DFT results

According to r²SCAN+rVV10 and r²SCAN, Cu2GaAlTe4 (space group I-42m) has an average electronic contribution to the dielectric constant of 10.16. At the DFT (r2SCAN) level, Sr4Al6WO16 (space group I-43m) shows an average electronic contribution to the dielectric constant of 2.61. According to DFT (r2SCAN), TeSO4 (space group Ima2) has an average electronic contribution to the dielectric constant of 4.07. As measured, PbZr0.5Ti0.5O3 (perovskite, P4mm) has an electronic permittivity of 5.64 (film, spectroscopic ellipsometry). At the DFT (r2SCAN) level, Pb2ZrTiO6 (space group I4mm) shows an average electronic contribution to the dielectric constant of 6.00, an average polar optical phonon energy ħω_po of 50 meV and an average phonon energy ⟨ħω⟩ of 36 meV. At the r²SCAN+rVV10 and r²SCAN level, CaAl2Si2-type BaMg2As2 (space group P-3m1) shows an average electronic contribution to the dielectric constant of 7.84. At the DFT (r2SCAN) level, Ca3Sc2Ge3O12 (space group Ia-3d) shows an average electronic contribution to the dielectric constant of 3.54. According to DFT (r2SCAN), Ca2TiSiO6 (space group Fm-3m) has an average electronic contribution to the dielectric constant of 4.61. At the DFT (r2SCAN) level, ZnTiF6 (space group R-3) shows an average electronic contribution to the dielectric constant of 2.50, an orientationally averaged static dielectric constant ε(0) of 8.2, an average polar optical phonon energy ħω_po of 60 meV and an average phonon energy ⟨ħω⟩ of 37 meV. At the DFT (r2SCAN) level, Ge2Ta2O7 (space group Cmc21) shows an average electronic contribution to the dielectric constant of 5.30. At the DFT (r2SCAN) level, ordered Ge0.125Si0.875 (space group P-43m) shows an average electronic contribution to the dielectric constant of 12.04. According to r²SCAN+rVV10 and r²SCAN, ZnInAsSe (space group R3m) has an average electronic contribution to the dielectric constant of 9.00. According to DFT (r2SCAN), Ho(OH)2Cl (space group P21/m) has an average electronic contribution to the dielectric constant of 3.30, an orientationally averaged static dielectric constant ε(0) of 9.8, an average polar optical phonon energy ħω_po of 47 meV and an average phonon energy ⟨ħω⟩ of 92 meV. At the DFT (r2SCAN) level, ordered GeTe0.5Se0.5 (space group R-3m) shows an average electronic contribution to the dielectric constant of 60.45. In experiments on WO3 (P21/c), the electronic permittivity is 5 (300 K). At the DFT (r2SCAN) level, hexagonal WO3 (space group P6_3/mcm) shows an average electronic contribution to the dielectric constant of 5.04. At the DFT (r2SCAN) level, AgCuCdSiSe4 (space group I-4) shows an average electronic contribution to the dielectric constant of 8.09. At the r²SCAN+rVV10 and r²SCAN level, MgHg2Cd2Se5 (space group I-4m2) shows an average electronic contribution to the dielectric constant of 7.87. According to DFT (r2SCAN), SrC2O4·H2O (space group P-1) has an average electronic contribution to the dielectric constant of 2.37. At the r²SCAN+rVV10 and r²SCAN level, GeAs2Te4 (space group R-3m) shows an average electronic contribution to the dielectric constant of 65.56. Measurements on SnS (Pnma) find an electronic permittivity of 19 (single crystal, along b, 300 K, oscillator fit to polarised far-infrared reflectivity) and a static permittivity of 32 (orthorhombic, distorted NaCl). According to DFT (r2SCAN), herzenbergite (SnS) has an average electronic contribution to the dielectric constant of 12.50, an orientationally averaged static dielectric constant ε(0) of 27.6, an average polar optical phonon energy ħω_po of 33 meV and an average phonon energy ⟨ħω⟩ of 19 meV. Experimentally, PbZrO3 (Pbam) has an electronic permittivity of 4.8. At the DFT (r2SCAN) level, PbZrO3 (space group I4/mcm) shows an average electronic contribution to the dielectric constant of 6.03. At the r²SCAN+rVV10 and r²SCAN level, AgInTeSe (space group Cc) shows an average electronic contribution to the dielectric constant of 9.18. At the r²SCAN+rVV10 and r²SCAN level, Ag3InGa2Se6 (space group I-4) shows an average electronic contribution to the dielectric constant of 7.92. At the r²SCAN+rVV10 and r²SCAN level, In2Te3 (space group Imm2) shows an average electronic contribution to the dielectric constant of 9.20. At the r²SCAN+rVV10 and r²SCAN level, Cu2CrSe4 (space group I-42m) shows an average electronic contribution to the dielectric constant of 11.04.